Simulation summary

surface-hydroxylated m-HfO$_2$($\bar{1}$11) (2.3 OH_t and 2.3 OH_br per nm²), surface Hf atom (bonded to 6 O, and to O of the adsorbate; 1.9 Å below the adsorbate-free surface's top heavy atom; one of 2 alike) beside intact adsorbed tricarbonyl(1,3-cyclohexadiene)ruthenium, coverage 0.76 per nm² by r²SCAN ΔSCF on r²SCAN+rVV10 geometries (remark: its lab check passed, but had no case like this; its calibration, in a metal, may not carry over; less sure for a transition metal in a compound) => BE(Hf 4f7/2) relative to E$_{vac}$ of the surface prior to adsorption (single-line experimental calibration) 21.53 eV
Co [Fm-3m] by GGA-PBEsol => volume per atom 10 Å^3/atom; vs expt.: volume 11.13 Å³/atom (291 K, diffraction)
amorphous InGaZnO4 (cooled at 3 K/ps), O atom (bonded to 1 In, 1 Ga and 1 Zn; 3.17 Å from the defect) at an O vacancy holding one H (charge +1; as H on metal; the missing O was bonded to 2 In, 1 Ga and 1 Zn; nearest metals In at 2.1 Å, Zn at 2.2 Å, Ga at 2.2 Å, In at 2.8 Å and Ga at 3.3 Å) by HSE06 on r²SCAN geometries (remark: such values missed their lab check; a learned potential made the glass; includes a lasting rearrangement of the glass) => ¹⁷O quadrupolar coupling constant C_Q 5.25 MHz
oxygen vacancy (V_O) in amorphous indium gallium zinc oxide with In:Ga:Zn = 1:3:6, 154-atom sample no. 6 by r²SCAN (remark: a learned potential made the glass; not checked against measurements) => average site energy over all O sites, referenced to the lowest-energy configuration found, q = +2, local relaxation only 1.91 eV, std. dev. of the energy over all O sites, charge +2, locally relaxed structures 0.78 eV
Cu$_2$O(100) surface bearing 5.6 bridging OH groups per nm², representing the native oxide of copper, reaction [C2H3O2]* + Ru(tmm)(CO)3 → [C2H3O2]Ru(tmm)(CO)2* + CO (Ru(tmm)(CO)3 = tricarbonyl(trimethylenemethane)ruthenium) at a full inhibitor layer of acetic acid (bound by AcOH + OH* → C2H3O2* + H2O; 5.6 per nm²), less one molecule per cell,, 1.43 nm² cell, gas at 10 Pa by transition-state theory on optB88-vdW//r²SCAN+rVV10 (remark: not checked against measurements; an unconfirmed saddle; with estimated vibrations) => log10 of the net rate per site in s⁻¹ at 150 °C, ignoring competing reactions -16.8, log10 of the net rate per site in s⁻¹ at 250 °C, ignoring competing reactions -13.8, log10 of the net rate per site in s⁻¹ at 350 °C, ignoring competing reactions -11.8
amorphous Ga-Zn oxide (Ga:Zn = 5:1), Ga atom (with a share of the trapped electrons; neighbours O at 1.85 and 1.92 Å; H at 1.63 Å; nearest metal Ga at 2.48 Å; 1.35 Å from the defect) at an O vacancy holding one H (charge -1; as H on metal; the missing O was bonded to 3 Ga; nearest metals Ga at 1.3 Å, Ga at 2.0 Å, Ga at 2.4 Å, Ga at 3.0 Å and Ga at 3.5 Å) by HSE06 ΔSCF on r²SCAN geometries (remark: not checked against measurements; a learned potential made the glass; metals trap two of the electrons, and in HSE06 such forms are almost never as stable as charge +1; without the cell's charged background, about 0.2 eV higher per unit of positive charge) => Ga 2p core-level binding energy shift relative to the Ga average in the defect-free film -0.74 eV
hydroxylated m-ZrO$_2$($\bar{1}$11) surface (4.5 bridging OH/nm²), reaction MoCl5 → MoCl4* + Cl* at a full inhibitor layer of bis(dimethylamino)dimethylsilane (bound by SiMe2(NMe2)2 + H* → SiC4H12N* + C2H7N; 2.3 per nm²), 1.33 nm² cell, gas at 10 Pa by transition-state theory on rev-vdW-DF2//r²SCAN+rVV10 (remark: not checked against measurements; from a constrained structure, not a true saddle; the final products' energy is unknown; the reference layer relaxed to a lower form; with estimated vibrations) => log10 of the net rate per site in s⁻¹ at 250 °C, ignoring competing reactions -35.6, log10 of the net rate per site in s⁻¹ at 400 °C, ignoring competing reactions -27.7, log10 of the net rate per site in s⁻¹ at 550 °C, ignoring competing reactions -22.7
NH$_2$ adsorbed on the Ir(111) surface with 1.9 preadsorbed acetylacetonate ligands per nm², 1.61 nm² cell, acac: acetylacetonate by r²SCAN+rVV10//rev-vdW-DF2 (remark: the same calculation in rev-vdW-DF2 missed its lab check on clean surfaces) => ΔE$_{form}$ (ref. NH$_3$(g) and H$_2$(g)) -0.41 eV
OH-terminated α-cristobalite SiO$_2$(101) bearing 4.9 single Si–OH groups per square nanometer, Cl atom (in Cl4H2NSi2; bonded to Si; Cl-Si 2.03 Å; one of 3 alike) of the adsorbed product of the step O-Si(SiCl3)Cl2* + NH3 → O-Si(SiCl3)Cl(NH2)* + HCl (earlier: Si2Cl6 binds at O-H and loses Cl as HCl; SiCl3 = trichlorosilyl), coverage 0.61 per nm² by r²SCAN+rVV10 (remark: the product may have lower forms) => height above the topmost non-hydrogen atom of the adsorbate-free surface 4.4 Å
ZrAl [Cmcm], 0.2 at.% excess Al by RPBE + transition-state theory with r²SCAN vibrations (remark: the same calculation in r2SCAN missed its lab check on diffusion in compounds; a lower path may exist) => Arrhenius activation energy of the c-axis mass-transport diffusion coefficient of complete formula units (not a tracer coefficient) at 300 °C 3.45 eV, log10[D$_f$.u. (cm² s⁻¹)] for net mass transport, not tracer diffusion, at 100 °C, ∥ c -48.9, log10[D$_f$.u. (cm² s⁻¹)] for net mass transport, not tracer diffusion, at 300 °C, ∥ c -33.0, log10[D$_f$.u. (cm² s⁻¹)] for net mass transport, not tracer diffusion, at 400 °C, ∥ c -28.4
single Cr atom on free-standing ML h-BN with an N-rich 5-7 tilt grain boundary (N-N bonds, misorientation 21.8°), where it lands from above, in a periodic sheet of 96 atoms by r²SCAN+rVV10 (remark: the cell has a second, opposite boundary) => absolute HOMO level on the vacuum scale, atom side -3.69 eV, bottom empty electronic level, measured from the vacuum level on the side where the atom sits -2.24 eV
SiMe3(OH) adsorbed on bare TiN(100), coverage 0.86 per nm², intact by r²SCAN+rVV10 => shortest interfacial O-Ti bond, adsorbate O to substrate Ti 2.23 Å, maximum change in Si–O bond length upon adsorption 0.023 Å
LuNi2 Laves phase [Fd-3m], r2SCAN structure by GGA-PBEsol => mean Fermi velocity v$_F$ 3.36 ×10⁵ m/s
a-In–Ga–Zn–O with cation ratio In:Ga:Zn = 4:2:3, O atom (bonded to 2 In and 2 Zn at 2.05 to 2.37 Å), defect-free, quenched sample 1 by r²SCAN (remark: such values missed their lab check; a learned potential made the glass) => ¹⁷O quadrupolar coupling constant C_Q 2.01 MHz, η$_Q$ 0.25
zinc-blende BP [F-43m], Hf on B's site, in the growth that favours it most, with chemical potentials relative to the elements of -2.34 eV for Hf and -0.43 eV for B by r²SCAN with HSE06 band edges (remark: not converged with the cell's size; the defect may not keep this charge in a larger cell; not checked against measurements) => formation energy at the VBM for charge state +2 6.19 eV
the gas-phase dissociation SiCl2(OMe2) → SiCl2 + Me2O by B2GP-PLYP-D3(BJ)//ωB97X-D3(BJ) (remark: not checked against measurements) => bond cleavage energy at 0 K 0.68 eV
elemental silicon-I, In on a lattice site, charge -1 by r²SCAN + T-matrix (remark: not checked against measurements) => phonon frequency at the scattering resonance 2.4 THz
rock-salt TiN(001) barrier layer of 4 atomic planes between fcc Rh(111) leads, listed from the bottom up, matched at 16:11:16 surface cells, strained by up to 1.6%, each crystal's close-packed rows turned from the last one's by 4° then 4°, the two leads twinned by r²SCAN (remark: an idealized interface) => interlayer separation, lower rhodium to TiN 2.26 Å, smallest rhodium-nitrogen distance between the lower Rh and the TiN 2.20 Å, smallest rhodium-titanium distance between the lower Rh and the TiN 2.39 Å
one Ir atom on a free-standing octahedral (1T) SnS$_2$ monolayer missing one S atom from the upper face and a nearest S atom from the lower face by HSE06+rVV10 on r²SCAN+rVV10 geometries (remark: the same calculation in r2SCAN+rVV10 missed its lab check) => E$_b$ at the lowest-energy site, relative to the free atom (positive = bound) 7.17 eV, transition-state energy relative to the isolated atom, for passage through the sheet -4.63 eV, energy of the lowest-energy site referenced to the adatom on the pristine sheet -1.80 eV, transition-state energy for passing through the sheet, relative to an adatom on the pristine sheet 0.74 eV
amorphous TiO2 with 4.1 OH per nm², reaction Ru(tmm)(CO)3 → Ru(tmm)(CO)2* + CO (Ru(tmm)(CO)3 = tricarbonyl(trimethylenemethane)ruthenium) at a full inhibitor layer of aniline (bound by aniline + OH* → C6H6N* + H2O; 2.7 per nm²), 1.46 nm² cell, gas at 10 Pa by transition-state theory on HSE06-D3(BJ)//r²SCAN+rVV10 (remark: not checked against measurements; from a constrained structure, not a true saddle; one patch of a glass that a learned potential made; with estimated vibrations) => log10 of the net rate per site in s⁻¹ at 150 °C, ignoring competing reactions -12.8, log10 of the net rate per site in s⁻¹ at 250 °C, ignoring competing reactions -10.5, log10 of the net rate per site in s⁻¹ at 350 °C, ignoring competing reactions -8.9
reaction Cu(dmap)2* → Cu(CH3N(CH3)CH2C(CH3)O)(dmap)* + H* on Al-terminated θ-CuAl2(001), dmap: 1-dimethylamino-2-propoxide by harmonic transition-state theory on r²SCAN+rVV10//rev-vdW-DF2 (remark: the same calculation in rev-vdW-DF2 missed its lab check on barriers; a bond is so stretched that an adsorbate may be little more than its pieces; the barrier may be too low, as DFT didn't follow the whole path) => log10(k$_{rev}$/s⁻¹) at 300 °C, per site at unit coverages 2.6
amorphous In-Zn oxide (In:Zn = 1:1), O atom (bonded to 3 In and 1 Zn at 2.07 to 2.34 Å), defect-free, quenched sample 4 by LAK on r²SCAN geometries (remark: such values missed their lab check; a learned potential made the glass) => ¹⁷O quadrupolar coupling constant C_Q 2.31 MHz
N_O in amorphous In-Ga-Zn-O (In:Ga:Zn = 10:1:1), at an O site originally bonded to Ga at 1.87 Å, In at 2.19 Å, In at 2.31 Å by r²SCAN (remark: a learned potential made the glass; not checked against measurements, and a related check on crystals missed; a single hole may be bound too weakly; one site in one model; in a larger cell the conduction band may take its electrons) => E$_c$ − ε(0/−1) -0.16 eV, ε(0/−1) − E$_v$ 1.19 eV
Ni(111)/wz-AlN(0001)/Ni(111) heterostructure under short-circuit conditions, 8 cation planes thick, fcc Ni strained to fit the film, abrupt single-domain model by PBEsol on r²SCAN+rVV10 geometries (remark: the same calculation in HSE06 missed its lab check) => electron barrier Φ$_e$ at the interface with negative bound polarization charge 2.44 eV, n-type Schottky barrier with polarisation pointing towards the interface 2.67 eV, p-type SBH (polarization away from the interface) 1.79 eV, φ$_{Bp}$ at the interface where P points from the film into the electrode 1.56 eV